cubic BaF2 (Fm-3m) | revPBE | highest phonon at Γ with LO-TO splitting 311 cm⁻¹ | LO phonon at Γ 311 cm⁻¹; vs expt.: zone-centre LO phonon = 326 cm⁻¹ (fluorite, 298 K)
Heusler AlHfNi2 (Fm-3m) | PBEsol | formation energy -0.65 eV per atom; vs expt.: formation enthalpy = -232.8 kJ/mol, or -0.6032 eV/atom (high-temperature direct synthesis calorimetry)
orthoferrite FeO3Yb | r²SCAN, corrected for spin-orbit coupling | formation energy -2.60 eV per atom
barite-type BaCrO4 | LAK | volume 15.7 Å³ per atom; vs expt.: volume = 15.38 Å³/atom (diffraction)